Formula, Symmetry, Case, lab value, Method, Calculated smallest direct gap [eV]
Ba2O9PbZr3, "P4/mmm, #123", P = 5 GPa, -, HSE06@PBE, 4.878
ceria (CeO2), -, -, "smallest direct gap = 3.27 eV (cubic fluorite, powder, UV-vis absorption)", r2SCAN0, 4.768